Calculated properties

* (10-10)-oriented intermetallic RuCu<sub>2</sub>Al<sub>6</sub> surface (space group P-3m1), slab thickness = 7.1 Å: r2SCAN meta-GGA work function 4.36 eV
* (100)-oriented NbAsP surface (space group C2/m), slab thickness = 16.1 Å: GGA-PBE work function 4.66 eV
* MgCuZnO<sub>3</sub> (magnesium copper zinc oxide) (space group P3m1), (11-20) slab, slab thickness = 4.8 Å: GGA-PBEsol work function 4.91 eV
* (10-10)-oriented hafnium nitride surface (space group P6<sub>3</sub>/mmc), slab thickness = 5.5 Å: AM05 work function 3.20 eV; vs lab value: HfN (Fm-3m): work function = 3.7 eV
* Ta<sub>2</sub>PdS<sub>6</sub> (tantalum palladium sulfide) (space group C2/m), 2D form, layer count 1: DFT-LDA work function 5.81 eV
* TaW2Mo (space group Cmm2), (010) surface, 9.0 Å film: DFT-LDA work function 4.98 eV
* intermetallic Fe<sub>2</sub>Ni<sub>3</sub>, thin film exposing the (001) face, t<sub>film</sub> ≈ 13 Å, surface ∥ parent {110}_cubic: AM05 work function 4.12 eV
* TaN (space group P-62m), (10-10) surface, 12.0 Å film: GGA-PBE work function 4.43 eV; vs lab value: TaN (phase not stated): work function = 4.3 eV (film, approximate, gate metal)
* PtNiSi<sub>2</sub> (platinum nickel silicide) (space group Pmc2<sub>1</sub>), (010) slab, slab thickness = 5.8 Å: DFT-LDA work function 4.82 eV
* (110)-oriented L10 PtZn surface (space group P4/mmm), slab thickness = 18.3 Å: GGA-PBE work function 4.69 eV
* NbWSe4 (space group Pmmn), sheet, 2 layers: DFT-LDA work function 5.67 eV
* intermetallic CrCo, thin film exposing the (110) face, ~9 Å thick ({100} of the parent cubic lattice), outermost Cr replaced by Mn: GGA-PBEsol (remark: doubtful) work function 4.68 eV
* (001)-oriented B20 ruthenium monosilicide surface, slab thickness = 11.7 Å: GGA-PBE work function 4.52 eV
* IrAl, (110) film, about 11 Å thick: GGA-PBE work function 5.04 eV
* (10-10)-oriented MgZn2-type CaLi<sub>2</sub> surface, slab thickness = 10.6 Å: GGA-PBEsol work function 2.85 eV
* (100)-oriented intermetallic Ag<sub>2</sub>CuSn surface (space group Pmn2<sub>1</sub>), slab thickness = 4.7 Å: GGA-PBE work function 4.41 eV
* Pt2Si (space group I4/mmm), (100) surface, 6.0 Å film: WC work function 5.10 eV; vs lab value: Pt2Si (I4/mmm): work function = 5.6 eV
* (110)-oriented MoGeSi surface (space group I4mm), slab thickness = 9.3 Å: WC work function 4.33 eV
* Ni<sub>4</sub>GeSi, thin film exposing the (010) face, around 10 Å in thickness, indices relative to the ordered structure's axes, outermost Ge exchanged for Pt: r2SCAN meta-GGA work function 4.86 eV
* CoPdGe<sub>2</sub> (cobalt palladium germanide) (space group P2<sub>1</sub>), (100) slab, slab thickness = 4.8 Å: GGA-PBE work function 4.63 eV
* TiNbAl6 (space group C2/m), (010) surface, 5.8 Å film: r2SCAN meta-GGA work function 4.41 eV
* MoCrSi<sub>2</sub> (molybdenum chromium silicide) (space group P2<sub>1</sub>), (001) slab, slab thickness = 14.1 Å: RPBE (remark: doubtful) work function 3.71 eV
* iron phosphorus trisulfide (space group C2/m), 2D form, layer count 1: rev-vdW-DF2 work function 5.49 eV; vs lab value: FePS3 (layered van der Waals crystal, C2/m): work function = 4.9 eV ((001) face, UPS)
* PbSi3C3Sn, P substituting for C (site 1 of 3) in a sheet, 16.7% P: PW91 (remark: doubtful) work function 4.09 eV